Boltzmann equation in PET-MAD, on a structure that the potential relaxed and DFT didn't predicts that orthorhombic ZrBaTe₃ (space group Pnma) (temperature: 300, grain: 20) has a mean lattice thermal conductivity at 300 K by the Boltzmann equation in a learned potential of 1.16 W/(m K), a lattice thermal conductivity in its best direction at 300 K by the Boltzmann equation in a learned potential of 1.83 W/(m K), a lattice thermal conductivity in its worst direction at 300 K by the Boltzmann equation in a learned potential of 0.74 W/(m K), a ratio of the best direction's lattice thermal conductivity to the worst's at 300 K by the Boltzmann equation in a learned potential of 2.48, a mean lattice thermal conductivity with one isotope of each element at 300 K by the Boltzmann equation in a learned potential of 1.16 W/(m K) and a mean width of the phonons, as a share of their frequency, at 300 K by the Boltzmann equation in a learned potential of 2.52 %.
Experiment gives ZnSiAs2 (I-42d) a thermal conductivity of 0.14 W/(cm K) (300 K). Boltzmann equation in PET-MAD, on a structure that the potential relaxed and DFT didn't gives tetragonal ZnSiAs₂ (space group I4̄2d) (temperature: 300) a mean lattice thermal conductivity at 300 K by the Boltzmann equation in a learned potential of 24.47 W/(m K), a lattice thermal conductivity in its best direction at 300 K by the Boltzmann equation in a learned potential of 25.20 W/(m K), a lattice thermal conductivity in its worst direction at 300 K by the Boltzmann equation in a learned potential of 23.02 W/(m K), a ratio of the best direction's lattice thermal conductivity to the worst's at 300 K by the Boltzmann equation in a learned potential of 1.09, a mean lattice thermal conductivity with one isotope of each element at 300 K by the Boltzmann equation in a learned potential of 25.49 W/(m K) and a mean width of the phonons, as a share of their frequency, at 300 K by the Boltzmann equation in a learned potential of 0.47 %.
Boltzmann equation in PET-MAD, on a structure that the potential relaxed and DFT didn't gives rhombohedral InCdSbTe (space group R3m) (temperature: 300) a mean lattice thermal conductivity at 300 K by the Boltzmann equation in a learned potential of 5.93 W/(m K), a lattice thermal conductivity in its best direction at 300 K by the Boltzmann equation in a learned potential of 6.05 W/(m K), a lattice thermal conductivity in its worst direction at 300 K by the Boltzmann equation in a learned potential of 5.67 W/(m K), a ratio of the best direction's lattice thermal conductivity to the worst's at 300 K by the Boltzmann equation in a learned potential of 1.07, a mean lattice thermal conductivity with one isotope of each element at 300 K by the Boltzmann equation in a learned potential of 5.99 W/(m K) and a mean width of the phonons, as a share of their frequency, at 300 K by the Boltzmann equation in a learned potential of 1.55 %.
Boltzmann equation in PET-MAD, on a structure that the potential relaxed and DFT didn't gives tetragonal Zn₂GeS₄ (space group I4̄) (temperature: 300) a mean lattice thermal conductivity at 300 K by the Boltzmann equation in a learned potential of 10.73 W/(m K), a lattice thermal conductivity in its best direction at 300 K by the Boltzmann equation in a learned potential of 10.82 W/(m K), a lattice thermal conductivity in its worst direction at 300 K by the Boltzmann equation in a learned potential of 10.54 W/(m K), a ratio of the best direction's lattice thermal conductivity to the worst's at 300 K by the Boltzmann equation in a learned potential of 1.03, a mean lattice thermal conductivity with one isotope of each element at 300 K by the Boltzmann equation in a learned potential of 11.25 W/(m K) and a mean width of the phonons, as a share of their frequency, at 300 K by the Boltzmann equation in a learned potential of 1.00 %.
Boltzmann equation in PET-MAD, on a structure that the potential relaxed and DFT didn't gives monoclinic HgCu₂SiSe₃S (space group Cm) (temperature: 300) a mean lattice thermal conductivity at 300 K by the Boltzmann equation in a learned potential of 1.15 W/(m K), a lattice thermal conductivity in its best direction at 300 K by the Boltzmann equation in a learned potential of 1.21 W/(m K), a lattice thermal conductivity in its worst direction at 300 K by the Boltzmann equation in a learned potential of 1.03 W/(m K), a ratio of the best direction's lattice thermal conductivity to the worst's at 300 K by the Boltzmann equation in a learned potential of 1.18, a mean lattice thermal conductivity with one isotope of each element at 300 K by the Boltzmann equation in a learned potential of 1.16 W/(m K) and a mean width of the phonons, as a share of their frequency, at 300 K by the Boltzmann equation in a learned potential of 4.57 %.
Boltzmann equation in PET-OMat, on a structure that the potential relaxed and DFT didn't gives orthorhombic Gd₂EuTe₄ (space group Pnma) (temperature: 300) (remark: without scattering by spins) a mean lattice thermal conductivity at 300 K by the Boltzmann equation in a learned potential of 0.59 W/(m K), a lattice thermal conductivity in its best direction at 300 K by the Boltzmann equation in a learned potential of 0.91 W/(m K), a lattice thermal conductivity in its worst direction at 300 K by the Boltzmann equation in a learned potential of 0.32 W/(m K), a ratio of the best direction's lattice thermal conductivity to the worst's at 300 K by the Boltzmann equation in a learned potential of 2.84, a mean lattice thermal conductivity with one isotope of each element at 300 K by the Boltzmann equation in a learned potential of 0.59 W/(m K) and a lattice thermal conductivity along a at 300 K by the Boltzmann equation in a learned potential of 0.32 W/(m K).
Boltzmann equation in PET-MAD, on a structure that the potential relaxed and DFT didn't gives BeHgSi2As4 (space group I-4) (temperature: 300) a mean lattice thermal conductivity at 300 K by the Boltzmann equation in a learned potential of 11.41 W/(m K), a lattice thermal conductivity in its best direction at 300 K by the Boltzmann equation in a learned potential of 12.05 W/(m K), a lattice thermal conductivity in its worst direction at 300 K by the Boltzmann equation in a learned potential of 10.14 W/(m K), a ratio of the best direction's lattice thermal conductivity to the worst's at 300 K by the Boltzmann equation in a learned potential of 1.19, a mean lattice thermal conductivity with one isotope of each element at 300 K by the Boltzmann equation in a learned potential of 11.49 W/(m K) and a mean width of the phonons, as a share of their frequency, at 300 K by the Boltzmann equation in a learned potential of 0.60 %.
Boltzmann equation in PET-MAD, on a structure that the potential relaxed and DFT didn't predicts that monoclinic AlIn₂P₃ (space group Pc) (temperature: 300) has a mean lattice thermal conductivity at 300 K by the Boltzmann equation in a learned potential of 18.29 W/(m K), a lattice thermal conductivity in its best direction at 300 K by the Boltzmann equation in a learned potential of 20.16 W/(m K), a lattice thermal conductivity in its worst direction at 300 K by the Boltzmann equation in a learned potential of 15.51 W/(m K), a ratio of the best direction's lattice thermal conductivity to the worst's at 300 K by the Boltzmann equation in a learned potential of 1.30, a mean lattice thermal conductivity with one isotope of each element at 300 K by the Boltzmann equation in a learned potential of 18.33 W/(m K) and a mean width of the phonons, as a share of their frequency, at 300 K by the Boltzmann equation in a learned potential of 0.56 %.
Boltzmann equation in PET-MAD, on a structure that the potential relaxed and DFT didn't gives tetragonal Ga₂ZnS₄ (space group I4̄) (temperature: 300) a mean lattice thermal conductivity at 300 K by the Boltzmann equation in a learned potential of 14.16 W/(m K), a lattice thermal conductivity in its best direction at 300 K by the Boltzmann equation in a learned potential of 16.90 W/(m K), a lattice thermal conductivity in its worst direction at 300 K by the Boltzmann equation in a learned potential of 12.79 W/(m K), a ratio of the best direction's lattice thermal conductivity to the worst's at 300 K by the Boltzmann equation in a learned potential of 1.32, a mean lattice thermal conductivity with one isotope of each element at 300 K by the Boltzmann equation in a learned potential of 14.65 W/(m K) and a mean width of the phonons, as a share of their frequency, at 300 K by the Boltzmann equation in a learned potential of 0.85 %.
Boltzmann equation in PET-OMat, on a structure that the potential relaxed and DFT didn't gives cubic Fe₂CdO₄ (space group Fd3̄m) (temperature: 300) a mean lattice thermal conductivity at 300 K by the Boltzmann equation in a learned potential of 9.48 W/(m K), a lattice thermal conductivity in its best direction at 300 K by the Boltzmann equation in a learned potential of 9.48 W/(m K), a lattice thermal conductivity in its worst direction at 300 K by the Boltzmann equation in a learned potential of 9.48 W/(m K), a ratio of the best direction's lattice thermal conductivity to the worst's at 300 K by the Boltzmann equation in a learned potential of 1.00, a mean lattice thermal conductivity with one isotope of each element at 300 K by the Boltzmann equation in a learned potential of 9.58 W/(m K) and a mean width of the phonons, as a share of their frequency, at 300 K by the Boltzmann equation in a learned potential of 2.30 %.
Boltzmann equation in PET-MAD, on a structure that the potential relaxed and DFT didn't predicts that monoclinic TaCu₃TeSe₂S (space group Cm) (temperature: 300) has a mean lattice thermal conductivity at 300 K by the Boltzmann equation in a learned potential of 4.28 W/(m K), a lattice thermal conductivity in its best direction at 300 K by the Boltzmann equation in a learned potential of 4.44 W/(m K), a lattice thermal conductivity in its worst direction at 300 K by the Boltzmann equation in a learned potential of 4.04 W/(m K), a ratio of the best direction's lattice thermal conductivity to the worst's at 300 K by the Boltzmann equation in a learned potential of 1.10, a mean lattice thermal conductivity with one isotope of each element at 300 K by the Boltzmann equation in a learned potential of 4.31 W/(m K) and a mean width of the phonons, as a share of their frequency, at 300 K by the Boltzmann equation in a learned potential of 2.31 %.
Experiment gives GaAgSe2 (I-42d) a thermal conductivity of 1.1 W/(m K) (295 K, earlier value). Boltzmann equation in PET-MAD, on a structure that the potential relaxed and DFT didn't gives tetragonal GaAgSe₂ (space group I4̄2d) (temperature: 300, grain: 20) a mean lattice thermal conductivity at 300 K by the Boltzmann equation in a learned potential of 0.91 W/(m K), a lattice thermal conductivity in its best direction at 300 K by the Boltzmann equation in a learned potential of 0.95 W/(m K), a lattice thermal conductivity in its worst direction at 300 K by the Boltzmann equation in a learned potential of 0.83 W/(m K), a ratio of the best direction's lattice thermal conductivity to the worst's at 300 K by the Boltzmann equation in a learned potential of 1.15, a mean lattice thermal conductivity with one isotope of each element at 300 K by the Boltzmann equation in a learned potential of 0.92 W/(m K) and a mean width of the phonons, as a share of their frequency, at 300 K by the Boltzmann equation in a learned potential of 4.37 %.
Boltzmann equation in PET-MAD, on a structure that the potential relaxed and DFT didn't gives cubic ScLa₃O₆ (space group Ia3̄) (temperature: 300) a mean lattice thermal conductivity at 300 K by the Boltzmann equation in a learned potential of 3.12 W/(m K), a lattice thermal conductivity in its best direction at 300 K by the Boltzmann equation in a learned potential of 3.12 W/(m K), a lattice thermal conductivity in its worst direction at 300 K by the Boltzmann equation in a learned potential of 3.12 W/(m K), a ratio of the best direction's lattice thermal conductivity to the worst's at 300 K by the Boltzmann equation in a learned potential of 1.00, a mean lattice thermal conductivity with one isotope of each element at 300 K by the Boltzmann equation in a learned potential of 3.12 W/(m K) and a mean width of the phonons, as a share of their frequency, at 300 K by the Boltzmann equation in a learned potential of 3.71 %.
Boltzmann equation in PET-OMat, on a structure that the potential relaxed and DFT didn't gives NdFe3(BO3)4 (space group R32) (temperature: 300) (remark: without scattering by spins) a mean lattice thermal conductivity at 300 K by the Boltzmann equation in a learned potential of 4.13 W/(m K), a lattice thermal conductivity in its best direction at 300 K by the Boltzmann equation in a learned potential of 4.81 W/(m K), a lattice thermal conductivity in its worst direction at 300 K by the Boltzmann equation in a learned potential of 3.79 W/(m K), a ratio of the best direction's lattice thermal conductivity to the worst's at 300 K by the Boltzmann equation in a learned potential of 1.27, a mean lattice thermal conductivity with one isotope of each element at 300 K by the Boltzmann equation in a learned potential of 4.19 W/(m K) and a lattice thermal conductivity along a at 300 K by the Boltzmann equation in a learned potential of 3.79 W/(m K).
Experimentally, LuVO4 (I41/amd) has a thermal conductivity of 9.77 W/(m K) (zircon type, along c). Boltzmann equation in PET-MAD, on a structure that the potential relaxed and DFT didn't gives zircon-type LuVO4 (space group I41/amd) (temperature: 300) a mean lattice thermal conductivity at 300 K by the Boltzmann equation in a learned potential of 6.58 W/(m K), a lattice thermal conductivity in its best direction at 300 K by the Boltzmann equation in a learned potential of 8.50 W/(m K), a lattice thermal conductivity in its worst direction at 300 K by the Boltzmann equation in a learned potential of 5.62 W/(m K), a ratio of the best direction's lattice thermal conductivity to the worst's at 300 K by the Boltzmann equation in a learned potential of 1.51, a mean lattice thermal conductivity with one isotope of each element at 300 K by the Boltzmann equation in a learned potential of 6.59 W/(m K) and a mean width of the phonons, as a share of their frequency, at 300 K by the Boltzmann equation in a learned potential of 2.30 %.
Boltzmann equation in PET-MAD, on a structure that the potential relaxed and DFT didn't predicts that tetragonal Hg₂GeSiAs₄ (space group I4̄) (temperature: 300) has a mean lattice thermal conductivity at 300 K by the Boltzmann equation in a learned potential of 2.87 W/(m K), a lattice thermal conductivity in its best direction at 300 K by the Boltzmann equation in a learned potential of 2.88 W/(m K), a lattice thermal conductivity in its worst direction at 300 K by the Boltzmann equation in a learned potential of 2.84 W/(m K), a ratio of the best direction's lattice thermal conductivity to the worst's at 300 K by the Boltzmann equation in a learned potential of 1.01, a mean lattice thermal conductivity with one isotope of each element at 300 K by the Boltzmann equation in a learned potential of 2.89 W/(m K) and a mean width of the phonons, as a share of their frequency, at 300 K by the Boltzmann equation in a learned potential of 1.79 %.
Boltzmann equation in PET-OMat, on a structure that the potential relaxed and DFT didn't predicts that monoclinic ZnTeO₄ (space group P2/c) (temperature: 300) has a mean lattice thermal conductivity at 300 K by the Boltzmann equation in a learned potential of 3.81 W/(m K), a lattice thermal conductivity in its best direction at 300 K by the Boltzmann equation in a learned potential of 5.20 W/(m K), a lattice thermal conductivity in its worst direction at 300 K by the Boltzmann equation in a learned potential of 3.04 W/(m K), a ratio of the best direction's lattice thermal conductivity to the worst's at 300 K by the Boltzmann equation in a learned potential of 1.71, a mean lattice thermal conductivity with one isotope of each element at 300 K by the Boltzmann equation in a learned potential of 3.85 W/(m K) and a mean width of the phonons, as a share of their frequency, at 300 K by the Boltzmann equation in a learned potential of 2.34 %.
Boltzmann equation in PET-MAD, on a structure that the potential relaxed and DFT didn't predicts that phenacite-type Ge₃N₄ (temperature: 300) has a mean lattice thermal conductivity at 300 K by the Boltzmann equation in a learned potential of 55.67 W/(m K), a lattice thermal conductivity in its best direction at 300 K by the Boltzmann equation in a learned potential of 97.90 W/(m K), a lattice thermal conductivity in its worst direction at 300 K by the Boltzmann equation in a learned potential of 34.55 W/(m K), a ratio of the best direction's lattice thermal conductivity to the worst's at 300 K by the Boltzmann equation in a learned potential of 2.83, a mean lattice thermal conductivity with one isotope of each element at 300 K by the Boltzmann equation in a learned potential of 64.73 W/(m K) and a mean width of the phonons, as a share of their frequency, at 300 K by the Boltzmann equation in a learned potential of 0.22 %.
Boltzmann equation in PET-MAD, on a structure that the potential relaxed and DFT didn't predicts that Cd6PtO8 (space group Fm-3m) (temperature: 300) has a mean lattice thermal conductivity at 300 K by the Boltzmann equation in a learned potential of 5.73 W/(m K), a lattice thermal conductivity in its best direction at 300 K by the Boltzmann equation in a learned potential of 5.73 W/(m K), a lattice thermal conductivity in its worst direction at 300 K by the Boltzmann equation in a learned potential of 5.73 W/(m K), a ratio of the best direction's lattice thermal conductivity to the worst's at 300 K by the Boltzmann equation in a learned potential of 1.00, a mean lattice thermal conductivity with one isotope of each element at 300 K by the Boltzmann equation in a learned potential of 5.79 W/(m K) and a mean width of the phonons, as a share of their frequency, at 300 K by the Boltzmann equation in a learned potential of 3.73 %.
Boltzmann equation in PET-MAD, on a structure that the potential relaxed and DFT didn't predicts that orthorhombic YNa₅O₄ (space group Pbca) (temperature: 300) has a mean lattice thermal conductivity at 300 K by the Boltzmann equation in a learned potential of 2.58 W/(m K), a lattice thermal conductivity in its best direction at 300 K by the Boltzmann equation in a learned potential of 2.66 W/(m K), a lattice thermal conductivity in its worst direction at 300 K by the Boltzmann equation in a learned potential of 2.49 W/(m K), a ratio of the best direction's lattice thermal conductivity to the worst's at 300 K by the Boltzmann equation in a learned potential of 1.07, a mean lattice thermal conductivity with one isotope of each element at 300 K by the Boltzmann equation in a learned potential of 2.58 W/(m K) and a mean width of the phonons, as a share of their frequency, at 300 K by the Boltzmann equation in a learned potential of 3.29 %.
Boltzmann equation in PET-OMat, on a structure that the potential relaxed and DFT didn't gives FeVO4 (space group C2/m) (temperature: 300) a mean lattice thermal conductivity at 300 K by the Boltzmann equation in a learned potential of 4.40 W/(m K), a lattice thermal conductivity in its best direction at 300 K by the Boltzmann equation in a learned potential of 4.95 W/(m K), a lattice thermal conductivity in its worst direction at 300 K by the Boltzmann equation in a learned potential of 3.93 W/(m K), a ratio of the best direction's lattice thermal conductivity to the worst's at 300 K by the Boltzmann equation in a learned potential of 1.26, a mean lattice thermal conductivity with one isotope of each element at 300 K by the Boltzmann equation in a learned potential of 4.41 W/(m K) and a mean width of the phonons, as a share of their frequency, at 300 K by the Boltzmann equation in a learned potential of 2.48 %.
Boltzmann equation in PET-MAD, on a structure that the potential relaxed and DFT didn't predicts that monoclinic GaCdAgTe₃ (space group Cm) (temperature: 300) has a mean lattice thermal conductivity at 300 K by the Boltzmann equation in a learned potential of 2.37 W/(m K), a lattice thermal conductivity in its best direction at 300 K by the Boltzmann equation in a learned potential of 2.62 W/(m K), a lattice thermal conductivity in its worst direction at 300 K by the Boltzmann equation in a learned potential of 2.18 W/(m K), a ratio of the best direction's lattice thermal conductivity to the worst's at 300 K by the Boltzmann equation in a learned potential of 1.20, a mean lattice thermal conductivity with one isotope of each element at 300 K by the Boltzmann equation in a learned potential of 2.39 W/(m K) and a mean width of the phonons, as a share of their frequency, at 300 K by the Boltzmann equation in a learned potential of 2.92 %.
Boltzmann equation in PET-MAD, on a structure that the potential relaxed and DFT didn't predicts that ZnGa2Te4 (space group I-4) (temperature: 300) has a mean lattice thermal conductivity at 300 K by the Boltzmann equation in a learned potential of 6.27 W/(m K), a lattice thermal conductivity in its best direction at 300 K by the Boltzmann equation in a learned potential of 6.99 W/(m K), a lattice thermal conductivity in its worst direction at 300 K by the Boltzmann equation in a learned potential of 5.91 W/(m K), a ratio of the best direction's lattice thermal conductivity to the worst's at 300 K by the Boltzmann equation in a learned potential of 1.18, a mean lattice thermal conductivity with one isotope of each element at 300 K by the Boltzmann equation in a learned potential of 6.46 W/(m K) and a mean width of the phonons, as a share of their frequency, at 300 K by the Boltzmann equation in a learned potential of 0.79 %.
As measured, NbAlO4 (C2/m) has a thermal conductivity of 2 W/(m K) (polycrystal, 90.6% dense, 298 K, laser flash with DSC heat capacity). Boltzmann equation in PET-OMAD, on a structure that the potential relaxed and DFT didn't gives monoclinic NbAlO₄ (temperature: 300) a mean lattice thermal conductivity at 300 K by the Boltzmann equation in a learned potential of 14.90 W/(m K), a lattice thermal conductivity in its best direction at 300 K by the Boltzmann equation in a learned potential of 19.72 W/(m K), a lattice thermal conductivity in its worst direction at 300 K by the Boltzmann equation in a learned potential of 11.63 W/(m K), a ratio of the best direction's lattice thermal conductivity to the worst's at 300 K by the Boltzmann equation in a learned potential of 1.69, a mean lattice thermal conductivity with one isotope of each element at 300 K by the Boltzmann equation in a learned potential of 14.91 W/(m K) and a mean width of the phonons, as a share of their frequency, at 300 K by the Boltzmann equation in a learned potential of 1.46 %.